Crystal; Space group; Case; observed; Theory; Remark; Result
Cd₂MnO₃; Immm, orthorhombic; -; -; PBE+U; -; highest spin moment of any atom 4.610 μB
InS; -; atomically thin sheet, +3% in-plane biaxial strain; -; PBE; -; "strain energy 12.40 meV per atom; mean in-plane stress (σ_xx + σ_yy)/2 (negative in compression) 1.974 N/m"
α-Ga₂O₃; R3̄c, rhombohedral; (112̄0)-plane biaxial strain: -1%; unstrained Ga2O3 (α (corundum), R-3c): smallest direct gap 5.3 eV; HSE06@PBE; -; theoretical lowest direct bandgap 4.249 eV
WCoSi; P3112; -; -; MACE-MPA-0 (machine-learned potential); -; E_form -0.14 eV per atom
Pb₆S₅Se; C2/m, monoclinic; at 1 gigapascals; -; LDA (VWN); -; theoretical lowest direct bandgap 0.235 eV
Cd2SeTe; R3m; +3% biaxial strain in the (0001) plane; -; HSE06; -; theoretical lowest direct bandgap 0.999 eV
KOs₂S₆; Fd3̄m, cubic; at 2 gigapascals; -; PBE; -; density of states within about 0.4 eV of the Fermi energy 0.866 states/eV per atom
InGa₂P₃; P3m1, trigonal; -2% uniaxial strain parallel to [0001]; -; PBEsol; -; "unit-cell parameter a 3.966 Å; unit-cell parameter c 9.521 Å; density 4.445 g cm⁻³; average nearest-neighbour interatomic distance 2.366 Å; d_min(In–first shell) 2.472 Å; largest In–ligand distance in the first coordination shell 2.513 Å"
LaScO3; P3m1; on the lattice of LaLuO3; unstrained LaScO3 (Pnma): band gap 6.0 eV (onset of optical conductivity); PBEsol; -; theoretical bandgap 3.42 eV
TiTa₂Si₆; C222, orthorhombic; -2% uniaxial strain parallel to [010]; -; PET-MAD-S 1.6 (machine-learned potential); -; volume 13.9 Å3/atom
SiGe; P3m1; +1% biaxial strain in the (10-10) plane; -; Tersoff (force field); -; volume 21.6 Å3/atom
SnI₂; Pnma, orthorhombic; -; SnI2 (monoclinic, C2/m): density 5.28 g/cm³; rev-vdW-DF2; -; "density 5.203 g cm⁻³; average nearest-neighbour interatomic distance 3.047 Å; unit-cell parameter a 10.50 Å; lattice parameter b 4.489 Å; unit-cell parameter c 10.09 Å; average distance from the I site to the atoms in its nearest-neighbour shell 3.170 Å"
Cs₆ZnSnS₆; Cm, monoclinic; (100)-plane biaxial strain: -2.4%; -; PET-MAD-S 1.6 (machine-learned potential); -; volume 35.6 Å3/atom
Ge2C3; R3m; -3% biaxial strain in the (0001) plane; -; GFN1-xTB (tight binding); doubtful: the result may have an error that comes from the set-up or the analysis; density of states within about 0.2 eV of the Fermi energy 0.183 states/eV per atom
GaSn₁₁; Cm, monoclinic; -; -; r2SCAN; -; theoretical bandgap 0.00 eV
hexagonal LaBr3; P63/m; -; volume 30.98 Å³/atom (diffraction); PBE; -; volume 32.3 Å3/atom
RbCdF₃; Pm3̄m, cubic; keeping the CsCdF₃ lattice; -; GW (G₀W₀@PBE); -; theoretical lowest direct bandgap 7.133 eV
Pb₄MnS₂Te₃; C2/m, monoclinic; (001)-plane biaxial strain: +2%; -; PBE; -; net spin moment 0.50 μ_B/atom
Sr₃Nb₂ZrO₉; P3̄m1, trigonal; -; -; SevenNet-l3i5 (machine-learned potential); -; E_form -2.89 eV per atom
Sn₆SiC₅; Cm, monoclinic; -; -; r2SCAN; -; "d_min(Sn–first shell) 2.142 Å; largest Sn–ligand distance in the first coordination shell 3.643 Å"
rhombohedral LiNbO₃; R3c, rhombohedral; (0001)-plane biaxial strain: -1.5%; unstrained LiNbO3 (R3c): smallest direct gap 4.3 eV (single crystal, 298 K, direct transition); RPBE; -; theoretical lowest direct bandgap 3.488 eV
L10 FePd; -; -; -; PBEsol; -; relative total energy (P63/mmc phase taken as zero) -76.27 meV per atom
Zn3HgSSe2Te; Pm; -; -; rSCAN; -; theoretical bandgap 0.20 eV
TiNiAl2; Pmc21; +2% biaxial strain in the (100) plane; -; PET-MAD-S 1.6 (machine-learned potential); -; volume 14.5 Å3/atom